PrZr2F11 (Ibam): calculated and measured properties

Volume. In the lab it is 15.02 Å³/atom (293 K, diffraction). Calculations give 15.47 Å³/atom with DFT-r2SCAN.